[PET-OMat-S (machine-learned potential)] MoCo2 (Immm, No. 71), (001) biaxial strain, ε = +1%: volume = 12.3 Å³/atom
[DFT (PBEsol)] CdZn2S2Se (P3m1, No. 156): volume = 22.0 Å³/atom
[GFN1-xTB (tight binding)] SnGe7Si4 (P1), -0.8% biaxial strain in the (001) plane: volume = 23.7 Å³/atom
[PET-OMAD-S (machine-learned potential)] Be3Hg2SSe4 (R3m, No. 160): volume = 20.5 Å³/atom
[r2SCAN+D3(BJ)-ATM+SOC] RbKNaRhH6 (P3m1): volume = 16.6 Å³/atom
[BEEF-vdW] W3MoS4O4 (Pm, No. 6), -3% uniaxial strain parallel to [100]: volume = 15.8 Å³/atom
[DFT (PBEsol)] Mo2Si3C5 (R3m, No. 160): volume = 11.2 Å³/atom
[MS2] FeSi (Pm-3m), at 6 GPa: volume = 10.1 Å³/atom
[EAM (force field)] Mg5Ni (P4/mmm, No. 123) (remark: doubtful: it relaxed to a cell whose proportions differ from the given one's by over 8%): volume = 20.8 Å³/atom
[HISS+SOC] Ta2GaC MAX phase, (0001) biaxial strain, ε = -1.2%: volume = 13.8 Å³/atom
[MACE-MPA-0 (machine-learned potential)] Ba4AsCl5 (Immm, No. 71): volume = 37.3 Å³/atom
[MACE-MPA-0+D3(BJ) (machine-learned potential)] AcAgOSe (P4/nmm, No. 129), (110) biaxial strain, ε = +1.5%: volume = 20.4 Å³/atom
[HSEsol] HfPt2Ga (P63/mmc, No. 194): volume = 16.6 Å³/atom
[r2SCAN meta-GGA] Si3CGe2 (I-4m2, No. 119), -1.2% uniaxial strain parallel to [110]: volume = 17.0 Å³/atom
[r2SCAN meta-GGA] TlCoCl3 (P63/mmc, No. 194): volume = 24.5 Å³/atom
[DFT (PBEsol)] chalcopyrite AgAlS2 (I-42d, No. 122): volume = 20.7 Å³/atom [experimental value: volume = 20.80 Å³/atom (diffraction)]
[PET-OMat-S (machine-learned potential)] ScInGa2N4 (C2/m, No. 12): volume = 11.0 Å³/atom
[GAM] Hg2STe (P3m1, No. 156): volume = 33.7 Å³/atom
[PBEsol+D3(BJ)-ATM] L10 VIr: volume = 13.2 Å³/atom [experimental value: volume = 14.00 Å³/atom (diffraction)]
[DFT (PBEsol)] Hf4CoMg (P4/mmm, No. 123): volume = 19.4 Å³/atom
[DFT (PBEsol)] Sn2Ge4SiC (Fmm2, No. 42): volume = 21.8 Å³/atom
[DFT (PBEsol)] Co2Ni3Ag (P4/mmm, No. 123), (001) biaxial strain, ε = -0.75%: volume = 11.4 Å³/atom
[HSE06 hybrid DFT] La5YAu4Li2 (I4mm, No. 107): volume = 27.6 Å³/atom
[LDA+SOC] PdIn (Pm-3m, No. 221), +1.5% uniaxial strain parallel to [111]: volume = 16.7 Å³/atom
[vdW-DF3-opt1] Ta4Cr (R-3m, No. 166): volume = 16.5 Å³/atom
[r2SCAN+rVV10] Ge3Si7 (Imm2, No. 44): volume = 20.7 Å³/atom
[DFT (PBEsol)] VMn3Ge2C2 (P3m1): volume = 10.9 Å³/atom
[r2SCAN meta-GGA] TiW (P21/m, No. 11): volume = 16.1 Å³/atom
[r2SCAN meta-GGA] Na3InP2 (Ibam, No. 72): volume = 24.7 Å³/atom [experimental value: Na3InP2 (P21/c): volume = 22.15 Å³/atom (diffraction)]
[HSE06 hybrid DFT] Mg6Pd2Al (P-3m1): volume = 18.2 Å³/atom
[PET-MAD-S 1.6 (machine-learned potential)] SrSnTe2 (Cm, No. 8): volume = 35.6 Å³/atom
[PBEsol+D3] BaSiF6 (Fm-3m, No. 225): volume = 19.4 Å³/atom [experimental value: BaSiF6 (R-3m): volume = 13.08 Å³/atom (diffraction)]